CuInSe2 [R3m] | MACE-MPA-0 (machine-learned potential) | cell volume per atom 25.2 Å³/atom [experiment: CuInSe2 (I-42d): volume 24.30 Å³/atom (293 K, diffraction)]
ordered Ta0.8Nb0.2C [R-3m, no. 166], uniaxially strained by -3% along [0001] | PBE | cell volume per atom 11.1 Å³/atom
CsCl-type caesium bromide [Pm-3m, no. 221], under biaxial strain of -2.4% in the (110) plane | LDA | cell volume per atom 34.9 Å³/atom
bcc Fe [Im-3m] | LDA | cell volume per atom 10.4 Å³/atom [experiment: volume 11.78 Å³/atom (298 K, diffraction)]
rock-salt zinc monosulfide [Fm-3m, no. 225] | PBE+D3 | cell volume per atom 16.1 Å³/atom [experiment: ZnS (10-layer polytype, P63mc): volume 19.76 Å³/atom (diffraction)]
MnP-type nickel monogermanide | PBE | cell volume per atom 13.9 Å³/atom [experiment: volume 13.40 Å³/atom (diffraction)]
In2PAs [P3m1] | PET-OMat-S+D3(BJ) (machine-learned potential) | cell volume per atom 27.0 Å³/atom
Cu3Ni [Cmmm, no. 65], under biaxial strain of +2.4% in the (100) plane | EAM (force field) | cell volume per atom 12.1 Å³/atom
ordered Cd0.25Zn0.75O [Cm, no. 8], under biaxial strain of +1.5% in the (001) plane | PBE | cell volume per atom 13.6 Å³/atom
Fe10Cr2Tb [Immm, no. 71] | PBE | cell volume per atom 12.6 Å³/atom
SnTiS4 [P-3m1, no. 164] | PBE+D3(BJ) | cell volume per atom 20.4 Å³/atom
CoAg3 [Pmm2] | PET-OMat-S (machine-learned potential) | cell volume per atom 16.3 Å³/atom
HgCdMg2Te4 [Cm, no. 8] | PET-OMat-S (machine-learned potential) | cell volume per atom 35.5 Å³/atom
Ga5P2As2Sb [R3m, no. 160] | SevenNet-0 (machine-learned potential) | cell volume per atom 23.5 Å³/atom
ordered WS1.5Se0.5 [Cm, no. 8] | PBE+D3(BJ) | cell volume per atom 18.0 Å³/atom
PbGePAs [R3m, no. 160], pressure: 2 GPa | PBE+D3(BJ) | cell volume per atom 27.0 Å³/atom
L10 AuCu [P4/mmm] | EAM (force field) (remark: doubtful: it relaxed to a cell whose proportions differ from the given one's by over 8%) | cell volume per atom 14.1 Å³/atom [experiment: volume 14.39 Å³/atom (diffraction)]
A15 HgTi3 [Pm-3n, no. 223] | PET-OMat-S (machine-learned potential) | cell volume per atom 17.6 Å³/atom [experiment: volume 17.44 Å³/atom (diffraction)]
SnPbAu2O4 [P-3m1, no. 164], pressure: 10 GPa | PBE | cell volume per atom 15.8 Å³/atom
ordered Ga0.75Al0.25As [Cm, no. 8] | LDA | cell volume per atom 22.2 Å³/atom
SnPdAg2 [Pm, no. 6], under biaxial strain of +2% in the (001) plane | r²SCAN | cell volume per atom 18.0 Å³/atom
Mo3NbS8 [Pmm2, no. 25], under biaxial strain of -2.4% in the (010) plane | PBE+D3(BJ) | cell volume per atom 16.8 Å³/atom
Al3InP4 [P-43m], -0.5% biaxial strain in the (001) plane | PBEsol | cell volume per atom 21.5 Å³/atom
B3 aluminum monophosphide | PBEsol | cell volume per atom 20.5 Å³/atom